With PET-MAD-S 1.6 (machine-learned potential), we obtain for M'-type LuTaO₄ an atomic volume of 12 Å³ per atom. Experimentally, LuTaO4 (P2/c) has a volume of 11.92 Å³/atom (diffraction). Calculations on tetragonal ordered LiCl₀.₈Br₀.₂ (I4/mmm, No. 139) (at 12 GPa) with PW91 yield a computed Eg (direct) of 6.260 eV. Calculations on monoclinic ordered In₀.₂Ga₀.₄Al₀.₄Sb (Cm, No. 8) with DFT (PBE) yield a smallest first-neighbour distance of gallium of 2.691 Å and a maximum first-shell Ga–neighbour separation r_max of 2.709 Å. Calculations on monoclinic AgNi₂F₇ (C2/c, No. 15) with PBE+U yield a largest local magnetic moment (spin contribution) of 1.720 μB. With DFT (LDA), we obtain for tetragonal IrPdGe (P4/nmm, No. 129) a density of states within about 0.2 eV of the Fermi energy of 0.684 states/eV per atom. With DFT (LDA), we obtain for CoNiSnSi (P4mm) (-1.5% biaxial strain in the (001) plane) a unit-cell edge length a of 3.158 Å, a c lattice constant of 5.269 Å, a D_calc of 8.357 g/cm3, an average distance from each atom to its closest neighbor of 2.322 Å, a smallest first-neighbour distance of tin of 2.510 Å and a maximum first-shell Sn–neighbour separation r_max of 3.158 Å. With DFT (LDA), we obtain for cubic LiAg₂Sb (Fm3̄m, No. 225) a density of states within about 0.2 eV of the Fermi energy of 0.121 states/eV per atom. With DFT (PBE), we obtain for tetragonal Hg₂Cd₂O₃S (P4/mmm, No. 123) a lowest zone-center optical phonon frequency (negative if imaginary) of -37.14 cm⁻¹. Calculations on cubic Zn₄WO₇ (F4̄3m, No. 216) with DFT (LDA) yield a K0 of 172 GPa. Calculations on rhombohedral BaMgSeTe (R3m, No. 160) with hybrid DFT (HSE06) yield a computed Eg (direct) of 2.486 eV. With GFN1-xTB (tight binding), we obtain for ZrSi5N8 (F-43m) an atomic volume of 10 Å³ per atom. With DFT (LDA), we obtain for Zn3S2Se (I-4m2) (-0.5% biaxial strain in the (001) plane) an average electron effective mass of 0.14 m_e. Calculations on CdTaVO6 (P-1) (P-1 order with 33% unlike pairs) with PBE+U yield a computed band gap Eg of 2.8 eV. With DFT (PBE), we obtain for orthorhombic NaO (Immm, No. 71) a unit-cell edge length a of 3.623 Å, a b of 4.904 Å, a c lattice constant of 6.144 Å, a D_calc of 2.373 g/cm3, an average distance from each atom to its closest neighbor of 1.957 Å and a smallest first-neighbour distance of oxygen of 1.542 Å. As measured, NaO (P-62m) has a density of 2.55 g/cm³ (293 K). With DFT (r2SCAN), we obtain for cubic Cu₃Bi (Fm3̄m, No. 225) an atomic volume of 16 Å³ per atom. With vdW-DF2, we obtain for trigonal ordered Si₀.₅Sn₀.₅ (P3m1, No. 156) a density of states within about 0.2 eV of the Fermi energy of 0.156 states/eV per atom. Calculations on cubic AuCs (Pm3̄m, No. 221) with PET-MAD-S 1.6 (machine-learned potential) yield an atomic volume of 39 Å³ per atom. When it is measured, the volume is 38.60 Å³/atom (293 K, diffraction). With DFT (PBEsol), we obtain for a freestanding sheet of HfS₂ an electron affinity (EA) of 5.2 eV. With PBE+D3(BJ), we obtain for monoclinic TiS₃ (P2₁/m, No. 11) (+1.5% biaxial strain in the (001) plane, other dimensions held) an average electron effective mass of 0.89 m_e. Calculations on monoclinic TaNb₂VO₁₀ (Pm, No. 6) (-2.25% biaxial strain in the (001) plane) with DFT (PBEsol) yield a maximum first-shell V–neighbour separation r_max of 2.069 Å and a lattice strain perpendicular to the (001) planes of 1.981 %. With LDA (VWN), we obtain for C (R-3m) (started as R-3m (form 1)) (remark: doubtful: it includes the strain energy of another functional's geometry) a total-energy difference E − E_P63/mmc of 4.83 meV/atom. Calculations on trigonal NbSn₂S₄Se₂ (P3m1, No. 156) with PBE+D3(BJ) yield a D_calc of 5.166 g/cm3, an average distance from each atom to its closest neighbor of 2.575 Å, a unit-cell edge length a of 3.608 Å, a c lattice constant of 17.58 Å and an average of the 6 shortest interatomic distances from the Nb site of 2.577 Å. With optB86b-vdW, we obtain for a sheet of WTe2 (+3% uniaxial strain in its plane, at right angles to a shortest lattice vector) an E_vac − EF of 4.5 eV. With revTPSS, we obtain for hexagonal ordered Hf₀.₅Zr₀.₅N (P6̄m2, No. 187) (+3% biaxial strain in the (11-20) plane) (remark: doubtful) an average band velocity magnitude at EF of 4.673 10⁵ m/s. With DFT (PBE), we obtain for rhombohedral ordered Ga₀.₅Al₁.₅O₃ (R3, No. 146) (-2.4% biaxial strain in the (0001) plane) (remark: doubtful) a direction-averaged hole mass mh (harmonic mean) of 1.878 m_e. With DFT (PBE), we obtain for cubic Sr₂LaIn (Fm3̄m, No. 225) a unit-cell edge length a of 8.490 Å, a D_calc of 4.656 g/cm3 and an average distance from each atom to its closest neighbor of 3.676 Å. Calculations on trigonal HfTa₂N₃ (P3̄m1, No. 164) with PET-MAD-S 1.6 (machine-learned potential) yield a single-crystal elastic constant C44 of 166.9 GPa, a Poisson's ratio νH in the Hill approximation of 0.326, a polycrystalline longitudinal sound velocity of 5.135 km/s, a transverse sound velocity vt of the polycrystalline aggregate of 2.607 km/s and a ΘD (elastic) of 391.3 K. With DFT (PBE), we obtain for rhombohedral ordered Mg₀.₅Hg₀.₅S (R3m, No. 160) an atomic volume of 25 Å³ per atom. With DFT (LDA), we obtain for Ga5P3As2 (R3m) a computed Eg (direct) of 0.661 eV. In the lab, GaP0.6As0.4 (alloy, F-43m) shows a smallest direct gap of 2.16 eV (polycrystal, 1e+17 carriers per cm³, 300 K, electroreflectance). With revTPSS, we obtain for rhombohedral Li₂PtOsO₆ (R3̄, No. 148) (-3% biaxial strain in the (0001) plane, other dimensions held) a density of states within about 0.2 eV of the Fermi energy of 0.403 states/eV per atom. Calculations on Zn2SSe (P3m1) (-0.75% biaxial strain in the (0001) plane) with PET-MAD-S 1.6 (machine-learned potential) yield a strain energy Es of 1.017 meV/atom and a mean biaxial stress (tension positive) of -1.034 GPa. Calculations on SiO2 (C2) with DFT (PBEsol) yield an average electron effective mass of 0.58 m_e. As measured, SiO2 (amorphous) has an electron mass of 0.5 m_e (film, tunnelling effective mass, thermally grown thin oxide, Fowler-Nordheim tunnelling).